DFT results

formula & space group & case & method & atomic volume [A^3/atom] & expt. \\
\hline
NaNbS2 & P-6m2 & - & r2SCAN meta-GGA & 18 & NaNbS2 (P63/mmc): volume = 17.81 Å³/atom (diffraction) \\
Sn$_6$Ge$_5$Si & No. 156 & -2.4% biaxial strain in the (0001) plane & r2SCAN meta-GGA & 28 & - \\
PtCo$_3$Al$_4$ & No. 229 & - & OFR2 & 12 & - \\
stannite-type Cu$_2$HgSnS$_4$ & - & - & MS1 & 22 & - \\